Computed values

With r2SCAN+rVV10, we obtain for BaPbV2O7 (barium lead vanadium oxide) [P2_1/c] a mass density of 5.44 g/cc, an E_compound − E_competing phases of -4 meV per atom and an atomization energy per atom of 5.86 eV/atom.
With hybrid DFT (HSE06), we obtain for Mg2GeSiAs4 [I-4] a theoretical bandgap energy of 1.83 eV.
Calculations on the (111) facet of BeCdZn2P4 (beryllium cadmium zinc phosphide) [P2_1] with DFT (r2SCAN) yield an E_surf of 0.68 J/m².
With DFT (r2SCAN), we obtain for Mg2Cu3Al8Ge2 (magnesium copper aluminum germanide) [I4/mmm] a theoretical bandgap energy of 0.00 eV.
With DFT (r2SCAN), we obtain for TlPbBi2NiNb3O13 [P1] a mass density of 7.63 g/cc, an E_compound − E_competing phases of 17 meV per atom and an atomization energy per atom of 5.44 eV/atom.
Calculations on Cs2InSb2 (cesium indium antimonide) [Pnma] (temperature: 300) with r2SCAN+rVV10 yield a κ_L along the highest-κ direction at 300 K (r2SCAN, BTE) of 0.31 W/m·K, a κ_L (avg., isotopically pure, 300 K, r2SCAN-BTE) of 0.29 W/m·K, a four-phonon contribution to the total scattering rate of heat-carrying phonons at 300 K (BTE, r2SCAN) of 13.4 %, a r2SCAN BTE mean free path Λ_50 at 50% thermal conductivity accumulation at 300 K of 11.9 nm, a lattice contribution to the thermal conductivity along a at 300 K (Boltzmann transport, r2SCAN functional) of 0.30 W/m·K and a lattice thermal cond. κ_latt ∥ b (T = 300 K, r2SCAN, Boltzmann eq.) of 0.31 W/m·K.
With Boltzmann equation in r2SCAN, we obtain for CuAu3Ga2Al2Te8 [P-4] (temperature: 300) a r2SCAN BTE lattice thermal conductivity at 300 K, averaged over x, y and z of 0.35 W/m·K, a lattice thermal conductivity along the least conductive direction at 300 K (BTE, r2SCAN) of 0.30 W/m·K, a ratio of κ_L in the most conductive direction to that in the least conductive at 300 K (Boltzmann transport, r²SCAN) of 1.22 and an average frequency-normalised phonon linewidth at 300 K (Boltzmann transport, r2SCAN) of 7.78 %.
Calculations on HfW3O8 (hafnium tungsten oxide) [P3m1] (temperature: 300, grain: 50, mass of: Hf, mass: 47.9) with Boltzmann equation in r2SCAN+U, with Hf's mass set to 47.9 yield a directionally averaged κ_L (300 K, 50 nm grains, r²SCAN+U phonon BTE, one element's mass modified) of 6.43 W/m·K.
Calculations on K2In2BiSb (potassium indium bismuth antimonide) [P4/nmm] (wavelength: 1550, thickness: 10) with DFT-PBEsol yield a smallest principal plasma frequency ħω_p of 0.77 eV, a principal plasma energy ratio ħω_p,mid/ħω_p,max of 1, a reflectivity at 1550 nm of 66 %, a −ε_1/ε_2 at 1550 nm of 1.95, a CIELAB lightness of 73 and an a* of 2.
With r2SCANh, we obtain for ZnTa2O6 (zinc tantalum oxide) [P4_2/nmc] a theoretical direct gap E_g^dir of 4.33 eV, a theoretical E_g^SOC of 4.14 eV, a mass density of 8.11 g/cc and an E_compound − E_competing phases of 47 meV per atom. Experimentally, ZnTa2O6 (Pbcn) has a band gap of 4.36 eV.
Calculations on MoGeAs [C2/m] with Boltzmann equation in the hybrid HSE06 (remark: without scattering by electrons) yield a ratio of maximum to minimum directional lattice thermal conductivity at 300 K from the Boltzmann transport equation with HSE06 of 1.41, a κ_L along the lowest-κ direction at 300 K (HSE06, BTE) of 9.78 W/m·K and a directionally averaged HSE06 κ_L at 300 K of 12.3 W/m·K.
With r2SCAN+rVV10, we obtain for W2AsTe4 [P-3m1] a magnetic moment of 0.00 μB/atom.
Calculations on VSiO3 [R-3] with r2SCAN+U yield a mass density of 4.61 g/cc and an E_compound − E_competing phases of 110 meV per atom.
With DFT (r2SCAN), we obtain for MgZn2BeTe4 (magnesium zinc beryllium telluride) [I-4] a theoretical bandgap energy of 2.38 eV.
With r2SCAN+rVV10, we obtain for Ba3LaZr2Ti2N8 [C2/m] a ΔH_f of -1.61 eV/atom.
Calculations on Tl5SrTiNbSe8 [P2_12_12] with r2SCAN+rVV10 yield a volume per atom of 29.6 Å³/atom.
Calculations on HgSeS [P213] with hybrid DFT (HSE06) yield a theoretical direct gap E_g^dir of 0.53 eV.
With Boltzmann equation in PET-MAD, on a structure that the potential relaxed and DFT didn't, we obtain for SrY3BiSi3O13 [P2_1] (temperature: 300) a κ_C/(κ_P + κ_C) at 300 K (phonon BTE, ML potential) of 60.12 %, a Γ_4ph/Γ_total of heat-carrying modes (300 K, BTE, ML potential) of 9.9 %, a Λ_50 at 300 K (phonon BTE, MLIP) of 2.1 nm, a 300 K lattice thermal conductivity (LTC) along a from the Peierls–Boltzmann equation using a machine-learned potential of 1.04 W/m·K, a lattice thermal conductivity κ_b at 300 K from BTE calculations with an ML potential of 1.01 W/m·K and a κ_L,c(300 K) from MLIP + phonon BTE of 1.08 W/m·K.
With DFT (r2SCAN), we obtain for the (103) facet of ThNi2Si2 (thorium nickel silicide) [P4/nmm] (ISPIN = 1) a WF of 3.98 eV.
Calculations on Sr2VMoO6 [P4/mmm] with DFT (r2SCAN) yield a ΔH_f of -2.85 eV/atom.
Calculations on Hg2Se5 [C2] with r2SCAN+rVV10 yield a compression modulus of 24 GPa.
Calculations on intermetallic Os2TiAl [P6_3/mmc] with DFT (r2SCAN) yield a shear modulus of 57 GPa and an E of 158 GPa.
With rev-vdW-DF2, we obtain for PbCO3 [P6_3mc] a volume per atom of 13.5 Å³/atom. Measurements on PbCO3 (Pnma) find a volume of 13.50 Å³/atom (diffraction).
With anisotropic Eliashberg theory in r2SCAN, we obtain for In6Se3S4 [R3] a superconducting transition temperature from anisotropic Eliashberg theory with the r2SCAN functional of 6.3 K.